First-principles data

We ran DFT-HSE06 on Rb2TeS2 (space group Cmc2_1) and found that its lowest optical phonon at the zone centre (negative if imaginary) is 40.04 cm⁻¹. We ran mBEEF on BaRhSi3 (space group I4mm) and found that its volume is 19.1 Å³/atom. We ran DFT-r2SCAN on La2Tl2SSe3 (space group P3m1) and found that its volume is 31.7 Å³/atom. We ran DFT-PBEsol on Rb2CdZrO4 (space group I-4) and found that its mean electronic relative permittivity is 3.339, its long-wavelength refractive index (mean over directions) is 1.827 and its birefringence (extraordinary less ordinary index) is -0.041. We ran DFT (LDA) on SrAu2CuSn (space group I-4m2) and found that its density of states within about 0.2 eV of the Fermi level is 0.419 states/eV per atom. When Mg2GeO4 (space group Fd-3m) is calculated with rigid-ion Morse (force field) (remark: without LO-TO splitting), the top optical phonon is 878 cm-1. Experiment gives Mg2GeO4 (Fd-3m) a highest zone-centre phonon of 777 cm⁻¹ (powder, Raman). When FeTe5 (space group C2/m) is calculated with DFT-PBEsol, the calculated band gap is 0.00 eV. We ran DFT (LDA) on Ca4TeO3 (space group Pm-3m) and found that its transverse speed of sound in a polycrystal is 3.686 km/s and its elastic Debye temperature is 459.4 K.